DFT results

With PET-OMat-S (machine-learned potential), we obtain for FeCo3S8 (R-3) (-2% biaxial strain in the (0001) plane) a cell volume per atom of 13.3 Å^3/atom.
With PET-OMAD-S (machine-learned potential), we obtain for ordered W0.5Mo0.5N (Pmm2) a cell volume per atom of 10.0 Å^3/atom.
Calculations on Ag2MnNiF7 (Imma) with PBE+U yield a cell volume per atom of 13.8 Å^3/atom.
Calculations on AsZrN2Cl (I-4m2) with r²SCAN yield a cell volume per atom of 16.6 Å^3/atom.
With rVV10, we obtain for Sc2Ge2Se2S3 (P3m1) (ε_biax = -0.5% in the (0001) plane) a cell volume per atom of 22.4 Å^3/atom.
With GFN1-xTB (tight binding), we obtain for InGa4P3As2 (R3m) a cell volume per atom of 23.4 Å^3/atom.
With GGA-PBE, we obtain for FePd (Pm-3m) (remark: not the ground state) a cell volume per atom of 14.3 Å^3/atom.
Calculations on Ti3S2Se2Te2 (C2/m) with DFT-LDA yield a cell volume per atom of 21.7 Å^3/atom.
With PET-OMat-S (machine-learned potential), we obtain for CuRu (Pm-3m) a cell volume per atom of 12.9 Å^3/atom.
Calculations on ordered PtGe0.5Si0.5 (Pmn2_1) (ε_biax = +0.5% in the (010) plane) with GGA-PBEsol yield a cell volume per atom of 15.6 Å^3/atom.
Calculations on SrTiO3 (P4mm) with PET-OMat-S (machine-learned potential) yield a cell volume per atom of 12.3 Å^3/atom. As measured, SrTiO3 (Pm-3m) has a volume of 11.91 Å³/atom (diffraction).
With PBE+D4, we obtain for CsAuAgCl3 (Ama2) a cell volume per atom of 30.0 Å^3/atom.